Simulation summary

Hf3 Te4 (R-3m), -1.5% biaxial strain parallel to (0001) / PBE+D3(BJ) / calculated band-gap energy: 0.0 eV
theophrastite (H2NiO2), +1.5% biaxial strain parallel to (0001) / rev-vdW-DF2 / unit cell dimension a: 3.190 Å / length of lattice vector c: 4.391 Å / density ρ: 3.978 g/cm3 / mean nearest-neighbor separation: 1.201 Å / shortest center-to-vertex distance in the Ni coordination polyhedron: 2.086 Å / first-shell Ni bond distance (max.): 2.086 Å [experimental value: unstrained H2NiO2 (beta, layered brucite type, P-3m1): a = 3.12 Å; unstrained H2NiO2 (β, P-3m1): density = 3.946 g/cm³]
NaCl-type LiH, +2% biaxial strain parallel to (001) / rev-vdW-DF2 / calculated band-gap energy: 2.9 eV
Cu1 Ni2 Sn1 (F-43m), under 6 GPa pressure / r2SCAN+rVV10 / mean density of states in a window of roughly ±0.2 eV centred on EF: 0.503 states/eV per atom / ⟨vF⟩: 6.723 10⁵ m/s
O6 Sn1 Sr2 Zr1 (P4/m), +1% biaxial strain parallel to (001) / AM05 / average electron effective mass: 0.44 mₑ
Al8P3As5 (Cm), Cm order with 50% unlike pairs / PBE / E_form: -0.5 eV atom⁻¹
Co2AgAu (P-6m2), +0.75% uniaxial strain along [1-100] / r²SCAN / mean density of states in a window of roughly ±0.2 eV centred on EF: 0.633 states/eV per atom / spin polarization near EF: -56.08 % / largest on-site spin moment: 2.050 μ_B
Bi1 O2 Te1 Y1 (I4mm), +0.8% [100] uniaxial strain / HSE06@PBE / calculated smallest direct gap: 2.156 eV
Co1 Fe1 Ni1 (Imm2), -2% [100] uniaxial strain / MEAM (force field) / V/N: 11 A^3/atom
Al2 Ga3 In1 P6 (P-4m2) / revPBE / calculated band-gap energy: 1.5 eV
In1 S1, sheet / LDA / ionization potential: 6.5 eV
Ga1 S1, sheet, uniaxially strained in-plane by +0.75%, normal to a shortest lattice vector / PBEsol / strain energy: 0.287 meV/atom / in-plane uniaxial stress (+ tensile, − compressive): 0.611 N/m
B1 Ga1 N2 (R3m), under 10 GPa pressure / MS2 / average electron effective mass: 0.43 mₑ
Mg3CdZn2O6 (P3m1), +1% uniaxial strain along [11-20], other dimensions held / PBE / hole eff. mass (directional harmonic avg.): 0.828 mₑ / strain energy: 0.556 meV/atom / σ (uniaxial, tension positive): 1.651 GPa
wurtzite CdTe (P63mc) / SevenNet-l3i5+D3(BJ) (machine-learned potential) / arithmetic mean of the Voigt and Reuss shear moduli: 10.26 GPa / E_Hill: 28.40 GPa / c11: 53.60 GPa / c12: 36.42 GPa / c13: 29.99 GPa / c33: 66.61 GPa [experimental value: CdTe (F-43m): shear modulus = 14.2 GPa; CdTe (zincblende, F-43m): Young's modulus = 37 GPa]
Cu2 Mn1 Se4 Sn1 (I-42m), in the unit cell of Cu2MnSnS4 / PBEsol / total magnetic moment per atom: 0.6 μB/atom
SnSi2 (C2/m), -1% uniaxial strain along [001] / GFN1-xTB (tight binding) / V/N: 24 A^3/atom
O8 Ru1 Ta2 Ti1 (P2/m) / PBE / Ta-site bond length averaged over the 6 nearest neighbours: 2.020 Å
Si-II / r²SCAN / frequency of the lowest Γ-point optical mode (negative values denote imaginary frequencies): 131.6 cm⁻¹
Al1 O6 Sc2 Y1 (R3) / PBE (remark: doubtful) / average electron effective mass: 3.27 mₑ
Ti2SSe2Te (P3m1) / PBE+D3(BJ) / mean density of states in a window of roughly ±0.4 eV centred on EF: 0.603 states/eV per atom
In2 N5 Sc3 (R-3m), -2.4% biaxial strain parallel to (0001) / PBEsol / average electron effective mass: 0.55 mₑ
willemite-II Si3N4, +1.2% biaxial strain parallel to (111) / GFN1-xTB (tight binding) (remark: doubtful) / hole eff. mass (directional harmonic avg.): 2.387 mₑ
Ce1 Ni1 Sn1 (P6_3/mmc), under 1.5 GPa pressure / r²SCAN / volume strain εV: -1.787 %